{"formula": "H-passivated Si(001)-(2×1) with one Ge atom immediately below the reaction site", "case": "reaction PH3(g) + H* → PH2* + H2(g) (exchange with a surface group; the two bonds swap partners) at a surface Si atom, 2.36 nm² cell", "xc": "transition-state theory on HSE06-D3(BJ)//r2SCAN+rVV10", "remark": "not checked against measurements", "decadic logarithm of the rate per available site in 1/s, from the gas phase over the barrier, at 1 Torr and 400 °C": -10.8, "decadic logarithm of the rate per available site in 1/s, from the gas phase over the barrier, at 1 Torr and 600 °C": -7.6, "decadic logarithm of the rate per available site in 1/s, from the gas phase over the barrier, at 1 Torr and 800 °C": -5.5, "decadic logarithm of the rate per available site in 1/s, from the gas phase over the barrier, at 1 Torr and 1000 °C": -4.1, "log10[k(400 °C)/s⁻¹], starting from the adsorbed state": -3.4, "log10[k(600 °C)/s⁻¹], starting from the adsorbed state": 0.1}
{"formula": "gas-phase reaction Al(CH3CH(CH3)O)(CH3)2 + Si(NH2)(OSiH3)3 → Al(NHSi(OSiH3)3)(CH3)2 + CH3CH(CH3)OH", "case": "second reactant: a molecular model of an amino group on oxide; surface modeled: silicon oxynitride", "xc": "ωB97M-V//ωB97X-D3(BJ)", "remark": "not checked against measurements; the pair has a much lower bound form, so the molecule may stay on the site instead; the new group bends back onto the metal, which a surface may not allow", "enthalpy of reaction at 298 K [kJ/mol]": 27.0, "ΔG_rxn (100 °C, 1 bar) [kJ/mol]": 44.4, "ΔG_rxn (200 °C, 1 bar) [kJ/mol]": 48.0, "ΔG_rxn (300 °C, 1 bar) [kJ/mol]": 51.4, "ΔG_rxn (400 °C, 1 bar) [kJ/mol]": 54.7}
{"formula": "fluorinated β-Ga2O3(010), with 2.9 terminal F and 8.7 bridging F per nm²", "case": "etch step *GaF3 + HCl(g) → *GaF3-Cl + H (on 1 O) (HCl splitting its H-Cl bond), 1.37 nm² cell", "xc": "r2SCAN+rVV10", "remark": "the surface is metastable, as it has a lower form", "ZPE correction to the activation energy from the adsorbed state [eV]": -0.05, "transition-state ZPVE relative to that of the separated reactants [eV]": 0.01, "zero-point energy correction to the adsorption energy prior to reaction [eV]": 0.06}
{"formula": "clean W(110) compared with amorphous SiO₂ with an OH density of 4.1 nm⁻²", "case": "initial uptake of methoxo(methyl)bis(methylcyclopentadienyl)hafnium after the inhibitor acetic acid (100 Pa; a layer with a one-molecule gap in each cell wherever it stays), precursor at 10 Pa", "xc": "transition-state theory on optB88-vdW//r2SCAN+rVV10 (no better than guessing on published processes)", "remark": "r2SCAN+rVV10 missed its lab check on sticking probabilities; first steps on ideal surfaces, not a film's selectivity; one patch of a glass that a learned potential made; the reference surface relaxed to a lower form; the slab has a lower form; this approach missed its lab check on selectivity; uptake on W(110) is rough", "log10 of the uptake rate ratio of W(110) to SiO₂ at 150 °C": -25.4}
{"formula": "dissociation of Al(acac)* into Al* and acac* on Ir(111)", "case": "acac: acetylacetonate", "xc": "harmonic transition-state theory on r2SCAN+rVV10//rev-vdW-DF2", "remark": "the same calculation in rev-vdW-DF2 missed its lab check on barriers; DFT didn't follow the whole path", "log10 of the forward rate constant in s⁻¹ at 200 °C": -10.1, "log10 of the forward rate constant in s⁻¹ at 300 °C": -6.4, "log10 of the forward rate constant in s⁻¹ at 400 °C": -3.8, "log10 of the backward rate constant in site⁻¹ s⁻¹ at 300 °C and unit coverages": 7.6}
{"formula": "gaseous GaMe3(AsH3)", "case": "name: (arsine)trimethylgallium", "xc": "binary-encounter-Bethe (BEB) theory on Hartree-Fock orbitals with an ωB97M-V threshold", "remark": "not checked against measurements", "Maxwell-averaged electron ionisation rate coefficient ⟨σv⟩ at Te = 2 eV [m³/s]": 5.6e-16, "Maxwell-averaged electron ionisation rate coefficient ⟨σv⟩ at Te = 3 eV [m³/s]": 4.2e-15, "Maxwell-averaged electron ionisation rate coefficient ⟨σv⟩ at Te = 5 eV [m³/s]": 2.6e-14, "Maxwell-averaged electron ionisation rate coefficient ⟨σv⟩ at Te = 10 eV [m³/s]": 1.3e-13}
{"formula": "substitutional Al on the Ga site in freestanding GaTe monolayer", "xc": "rev-vdW-DF2", "remark": "not checked against measurements", "formation energy when neutral (from fcc Al and solid Ga) [eV]": -0.18}
{"formula": "the aqueous cleavage of the Zn-O bond of Zn(OH)(H2O)2-OGa(OH)2(H2O) (a cluster model of an oxide of In, Ga, Zn or Sn, such as IGZO or ITO) by H2O2 (keeping its O-O bond)", "case": "3 further explicit waters, etchant at 1 mol/L, a path on which the metal first binds the new group", "xc": "ωB97M-V/C-PCM//B3LYP-D4", "remark": "this method missed its lab check; the change with temperature is unreliable; the metal has fewer neighbors than in many solids, so may react far more easily than its film; the metal may hold too few waters; ωB97M-V's barriers on metals are below measured ones; forms with a further bridge, which can be much lower, were left out", "log10 k (Eyring, per bond, k in s⁻¹, 80 °C, 1 M etchant)": 8.8}
{"formula": "amorphous Al2O3 with 7.2 OH per nm²", "case": "reaction W(CO)6 → W(CO)5* + CO, 1.11 nm² cell", "xc": "ωB97M-V//r2SCAN+rVV10", "remark": "not checked against measurements; one patch of a glass that a learned potential made; other bonds change too; the slab has a lower form", "reaction energy from the separated reactants to the adsorbed products [eV]": -0.20, "ΔEr for non-interacting reactants going to non-interacting products [eV]": 0.02, "energy cost of desorbing the volatile by-product [eV]": 0.21}
{"formula": "Y-O bond breaking by H₂O₂(aq), without O-O scission, in Y₂O₃ modeled as an Y(OH)F(H₂O)-OY(OH)₂(H₂O) cluster", "case": "3 further explicit waters, etchant at 1 mol/L, a path on which the metal first binds the new group", "xc": "ωB97M-V/SMD//B3LYP-D4", "remark": "this method missed its lab check; the change with temperature is unreliable; the metal has fewer neighbors than in many solids, so may react far more easily than its film; the metal may hold too few waters; ωB97M-V's barriers on metals are below measured ones; forms with a further bridge, which can be much lower, were left out", "Gibbs free energy barrier at 80 °C (largest rise from the reactants or any preceding minimum) [kJ/mol]": 42.9, "log10 k (Eyring, per bond, k in s⁻¹, 80 °C, 1 M etchant)": 6.5}
{"formula": "surface reaction CHCHCHCCHCHC* + O* ⟶ CCHCHCCHCHC* + OH* on the Rh(211) slab", "xc": "RPBE//rev-vdW-DF2", "activation energy relative to the separately adsorbed reactants [eV]": 1.64}
{"formula": "free-standing (-111) slab of monoclinic (P21/c) Hf₀.₅Zr₀.₅O₂ with 6 cation layers", "case": "Hf and Zr in alternate planes, bare, doped with 1 Si for Hf per 44 Å² cell, dopants in the outermost cation layer", "xc": "r2SCAN on r2SCAN+rVV10 geometries", "remark": "not checked against measurements", "dissolution energy of SiO2 (α-cristobalite) with formation of monoclinic HfO₂ [eV per Si]": 1.040, "ΔE_vac(doped) − ΔE_vac(undoped) with ΔE_vac taken as dopant-side face minus far face [eV]": 0.73}
{"formula": "Si₃₆O₇₅H₆ model of amorphous SiO₂ with a 1:6 OH-to-Si ratio", "case": "reaction Si-OH + H2O → Si-OH + H2O of one molecule with one Si-OH bond, at one 1.62 Å bond picked for a low transition state, with the attacked Si bonded to 4 O, and the leaving O to 1 H and 1 Si at an angle of 114° to the bond", "xc": "rev-vdW-DF2 on r2SCAN+rVV10 geometries", "remark": "not checked against measurements; the glass is a bond-switching model", "insertion energy of the intact molecule from the gas phase to a site beside the bond in the empty glass [eV]": -0.81}
{"formula": "monoclinic ZrO₂(-111) hydroxylated to 4.5 bridged OH groups/nm²", "case": "Hf atom (in Cl2HHfO; bonded to O and 2 Cl, and to 3 O of the surface) of the adsorbed product of the step O-HfCl3* + H2O → O-HfCl2(OH)* + HCl (earlier: HfCl4 binds at O-H and loses Cl as HCl), coverage 0.75 per nm²", "xc": "r2SCAN+rVV10", "remark": "the product may have lower forms", "interatomic distance between bonded Hf and O atoms [Å]": 2.17, "shortest Hf–Cl bond length [Å]": 2.38, "Hf-Cl bond length (max) [Å]": 2.51, "min. Hf-O bond length (to surface) [Å]": 1.91, "distance from Hf to the farthest surface O atom bonded to it [Å]": 2.24, "vertical distance above the highest heavy atom of the adsorbate-free surface [Å]": 0.9}
{"formula": "gaseous ZnH(NEt2)", "case": "name: (diethylamido)hydridozinc", "xc": "ωB97M-V//ωB97X-D3(BJ)", "remark": "not checked against measurements; the ion is at best metastable", "adiabatic electron affinity Eea [eV]": -0.38, "VDE (anion) [eV]": 0.66}
{"formula": "amorphous Si₃N₄ surface with 4.3 NH₂ and 4.3 NH groups per nm² after WF₆ reacts with N-H* to form N-WF₅* and release HF", "case": "reaction WF5* + H2 → WHF4* + HF, 1.16 nm² cell, gas at 10 Pa", "xc": "transition-state theory on rev-vdW-DF2//r2SCAN+rVV10", "remark": "not checked against measurements; its edge-sharing tetrahedra may be unusually reactive; one patch of a glass that a learned potential made; the precursor's own reaction is doubtful; the products lie above the transition state; the slab has a lower form", "Arrhenius Ea of the reaction from the adsorbed state at 250 °C [eV]": 0.92, "log10[k(250 °C)/s⁻¹] for the adsorbed precursor state reacting": 1.0, "log10 of the reaction probability at 250 °C": -15.1}
{"formula": "the aqueous half-reaction [Cu(CHN4)(H2O)4]⁺ + e⁻ ⇌ [Cu(CHN4)(H2O)2] + 2 H2O", "case": "ligand, in any protonation state: tetrazolate", "xc": "PBE0-D3(BJ)/SMD//B3LYP-D4 with no outer waters and a literature proton hydration energy", "remark": "the same calculation in ωB97M-V/SMD missed its lab check; the method's mean absolute error on like measurements is 0.38 V; a structure keeps a stray imaginary mode", "standard reduction potential vs. SHE [V]": 0.52}
{"formula": "IrAl", "sg": "Pm-3m", "xc": "RPBE on rescaled r2SCAN geometries", "ΔEf [eV/atom]": -0.94, "experimental value": "formation enthalpy -185.5 kJ/mol (powder, direct synthesis calorimetry)"}
{"formula": "tetragonal (P42/nmc) ZrO2 with Mg on 6.25% of the cation sites and compensating vacancies on 3.12% of the O sites", "case": "clamped to the polar phase's (111) plane at +2% biaxial strain, in its own lowest orientation, one quasi-random Zr30Mg2O62 cell", "xc": "r2SCAN+rVV10", "remark": "not checked against measurements; the tetragonal cell is distorted, and is tetragonal only on average", "min(apc, bpc, cpc) [Å]": 5.112, "intermediate-length cell edge in the pseudocubic setting [Å]": 5.117, "max(apc, bpc, cpc) [Å]": 5.210}
{"formula": "the aqueous equilibrium [Co(H2O)6]²⁺ + C6H5O7³⁻ ⇌ [Co(C6H5O7)(H2O)3]⁻ + 3 H2O", "case": "ligand, in any protonation state: citrate", "xc": "PBE0-D3(BJ)/SMD//B3LYP-D4 with no outer waters", "remark": "the same calculation in ωB97M-V/SMD missed its lab check; the method's mean absolute error on like measurements is 8.8 log units", "log K for binding at 25 °C": 21.6}
{"formula": "low-density amorphous structure of InGaZnO₄ at 5.53 grams per cubic centimetre", "case": "Zn atom (bonded to 4 O; 3.65 Å from the defect) at interstitial H (charge -1; as a hydroxyl; nearest metals Zn at 2.4 Å, Zn at 2.6 Å, In at 2.8 Å, Zn at 3.2 Å and In at 3.3 Å)", "xc": "HSE06 on r2SCAN geometries", "remark": "such values missed their lab check; a learned potential made the glass; metals trap two of the electrons, and in HSE06 such forms are almost never as stable as charge +1", "⁶⁷Zn quadrupole coupling constant (C_Q) [MHz]": -15.6}
{"formula": "gas-phase dissociation SnH(NMe2) → Sn(NMe2) + H", "xc": "B2GP-PLYP-D3(BJ)//ωB97X-D3(BJ)", "remark": "not checked against measurements", "ΔE_diss(0 K) [eV]": 2.63}
{"formula": "the aqueous cleavage of the Si-N bond of Si(NHSiH3)2(OH)-NHSiH3 (a cluster model of silicon nitride) by water (helped by H2PO4⁻)", "case": "3 further explicit waters, etchant at 1 mol/L, an alternative to the lowest path found, associative path", "xc": "ωB97M-V/SMD//B3LYP-D4", "remark": "this method missed its lab check; ωB97M-V's Si-N barriers are far below those from measured etch rates", "Gibbs free energy barrier at 25 °C (largest rise from the reactants or any preceding minimum) [kJ/mol]": 77.3}
{"formula": "gaseous Ga(OH)", "case": "name: hydroxogallium", "xc": "CCSD(T)//ωB97X-D3(BJ)", "remark": "not checked against measurements", "vertical ionization potential [eV]": 9.76, "adiabatic ionization energy [eV]": 9.67}
{"formula": "gaseous OsF2⁺", "case": "sextet, cation of: osmium difluoride", "xc": "ωB97M-V//ωB97X-D3(BJ)", "Eel(quartet) − Eel(sextet) [eV]": 0.19}
{"formula": "wet-etch step in which aqueous HF₂⁻ breaks the Ge-O bond of the GeO₂ cluster model Ge(OH)₂F-OGe(OH)₃", "case": "3 further explicit waters, etchant at 1 mol/L, associative path", "xc": "LC-ωPBE-D3(BJ)/SMD//B3LYP-D4", "remark": "this method missed its lab check", "relative Gibbs energy of TS4 (Ge-O bond breaking, 25 °C, separated reactants set to zero) [kJ/mol]": 4.5, "relative free energy of the product complex (PC) at 25 °C, with the sum of the isolated reactants set to zero [kJ/mol]": -21.0}
{"formula": "In-Ga-Zn oxide (amorphous, 1:3:2 metal atomic ratio)", "case": "O atom (bonded to 3 Ga; 3.68 Å from the defect) at an O vacancy holding one H (charge -1; as H on metal; the missing O was bonded to 2 Ga and 1 Zn; nearest metals Zn at 1.2 Å, Ga at 1.8 Å, Ga at 2.2 Å, Zn at 3.1 Å and Zn at 3.6 Å)", "xc": "r2SCAN", "remark": "not checked against measurements; a learned potential made the glass; metals trap two of the electrons, and in HSE06 such forms are almost never as stable as charge +1; includes a lasting rearrangement of the glass; without the cell's charged background, about 0.2 eV higher per unit of positive charge; with the core hole its sign may differ", "initial-state chemical shift of the O 1s binding energy from its mean in the defect-free film [eV]": 0.13, "O 1s binding energy shift in the initial-state approximation, relative to the same atom without the defect [eV]": 0.19}
{"formula": "bimolecular gas-phase exchange NbBr₅ + BH₃ → NbHBr₄ + BH₂Br", "xc": "ωB97M-V//ωB97X-D3(BJ)", "remark": "not checked against measurements", "enthalpy of reaction at 298 K [kJ/mol]": -2.4, "ΔG_rxn (100 °C, 1 bar) [kJ/mol]": -12.8, "ΔG_rxn (200 °C, 1 bar) [kJ/mol]": -15.7, "ΔG_rxn (300 °C, 1 bar) [kJ/mol]": -18.5, "ΔG_rxn (400 °C, 1 bar) [kJ/mol]": -21.3}
{"formula": "NH₂/H-terminated Si(100)-(2×1) (one of each per dimer, all NH₂ on the same side of the dimer row)", "case": "band of the symmetric N-H stretch of NH2 bonded to Si (2 modes per cell) at the reacting site after the step N-H* + HfCl4 → N-HfCl3* + HCl, 1.2 nm² cell", "xc": "PBEsol", "remark": "the product may have lower forms", "mean bond length ⟨r⟩ of the stretching bonds [Å]": 1.022}
{"formula": "Si(110)/SiO₂ interface", "case": "Si dangling bond (backed by three Si, a centre of the Pb family) near the interface, 0.9 Å into the Si from interface 1, total charge 0, reaction: Si• + H2 → Si-H + H", "xc": "HISS + transition-state theory with a kT/h prefactor", "remark": "one path at one site in one model; the released atom ends up bonded, not free; the same calculation in HSE06 missed its lab check", "common logarithm of the forward rate coefficient in s⁻¹, with zero-point correction, at 125 °C": 2.5, "common logarithm of the forward rate coefficient in s⁻¹, with zero-point correction, at 400 °C": 7.0, "zero-point-corrected log10 of the reverse reaction rate in s⁻¹ at 125 °C": 4.6, "zero-point-corrected log10 of the reverse reaction rate in s⁻¹ at 400 °C": 8.2}
{"formula": "HfO₂ (polar orthorhombic Pca2₁) doped with Gd on 12.5% of the cation sublattice and charge-balanced by vacancies on 3.12% of O sites", "case": "(001) film at -2% biaxial strain, one quasi-random Hf28Gd4O62 cell, single domain, axis 1 the long one and 3 along the polarization as counted from fluorite", "xc": "r2SCAN", "remark": "not checked against measurements; functionals disagree widely", "d33,eff of a clamped film along the film normal [pm/V]": -0.63}
{"formula": "W_Si defect 0.6 Å beneath the Ni-terminated (100) surface of δ-Ni₂Si", "case": "axes b < a < c", "xc": "rev-vdW-DF2", "remark": "this method missed its lab check on pure metals; reference state: metastable, as a structure with a displaced host atom lies lower", "energy of segregation from the corresponding site 3.5 Å deep to this site (negative if favorable) [eV]": -0.07}